Simulation summary

Calculations on tetradymite (Bi2Te2S) (R-3m) (-1% uniaxial strain along [11-20]) with hybrid DFT (HSE06) yield a computed band gap Eg of 0.78 eV. In experiments on unstrained Bi2Te2S (R-3m), the band gap is 0.22 eV (polycrystal, from the Seebeck coefficient against temperature). With hybrid DFT (HSE06), we obtain for KSc2BiO6 (#146) (at 8 GPa) a computed band gap Eg of 2.93 eV. Calculations on MgZn5S3Se3 (#156) (using the CdZn5S3Se3 cell parameters) with r²SCANh yield a computed band gap Eg of 2.60 eV. With DFT-PBEsol, we obtain for NaRb2TlF6 (#148) a computed band gap Eg of 3.73 eV. Calculations on TlAsF6 (R-3) (+3% biaxial strain in the (11-20) plane, other dimensions held) with GW (G0W0 from PBEsol) yield a computed band gap Eg of 8.96 eV. Calculations on CaZrN2 (#166) (at 3 GPa) with DFT (LDA) yield a computed band gap Eg of 0.38 eV. Calculations on MoSnS4 (#82) (using the HfSnS4 cell parameters) with TASK yield a computed band gap Eg of 0.29 eV. With DFT (r2SCAN), we obtain for RbKAuBi (#11) a computed band gap Eg of 1.21 eV. With hybrid DFT (HSE06), we obtain for K2PtS2 (Cmc21) a computed band gap Eg of 2.41 eV. With PBEsol+D3, we obtain for LiSO3F (#12) (biaxially strained by -1.5% in the (001) plane) a computed band gap Eg of 6.20 eV. Calculations on A15 V3Ge (Pm-3n) (+3.6% shear strain between [001] and [110]) with DFT (LDA) yield a computed band gap Eg of 0.00 eV. Measurements on unstrained V3Ge (Pm-3n) find a band gap of 0 eV (a metal, no gap). With evGW0@PBEsol, we obtain for Si2ClF5 (I4mm) a computed band gap Eg of 7.66 eV.